Computed values

Mg3ZnHf4Co6 in Pm / PBEsol / electronic DOS in a window of about ±0.4 eV centered on the Fermi energy 0.798 states/eV per atom
CdHg2ZnTe4 in I-4 / HSE06 / volume 34 Å³/atom
Al7P5Sb2 in R3m / PBEsol / volume 23 Å³/atom
BaSrCaPbSe4 in P-1, P-1-ordered / PET-MAD-S 1.6+D3(BJ) (machine-learned potential) / enthalpy of formation -2.0 eV/atom
Lu4CO3 in Cmmm / PBEsol / electronic DOS in a window of about ±0.2 eV centered on the Fermi energy 0.256 states/eV per atom
CS14 in R-3m, at p = 4 GPa / GW (G0W0@PBE) / calculated lowest direct band-gap energy E_dir 3.695 eV
CaC2 in I4/mmm, at p = 2 GPa / PBEsol (remark: without LO-TO splitting) / ω_max(Γ) 1868 cm-1 [expt.: CaC2 (I4/mmm) at ambient pressure: highest zone-centre phonon 1860 cm⁻¹ (powder)]
Zn2Ge2PAs3 in P1, +1% uniaxial strain parallel to [100] / CHGNet 0.3.0 (machine-learned potential) / E_strained − E_unstrained 0.196 meV per atom / longitudinal stress in uniaxial tension (+) or compression (−) 0.282 GPa
TiTcPdAl in F-43m / PET-OMat-S (machine-learned potential) / enthalpy of formation -0.6 eV/atom
BeZn3Te3S in R3m / PBEsol / enthalpy of formation -0.5 eV/atom
ErLa2O4Cl in P4/mmm / HSE12s (remark: not the ground state) / volume 18 Å³/atom
L10 NiFe in P4/mmm, sheared by +6.75% between the [001] and [110] axes / PBEsol+DMFT / highest long-lived on-site d-electron moment in the paramagnetic (PM) phase 2.074 μB / largest instantaneous d-shell magnetic moment 2.497 μB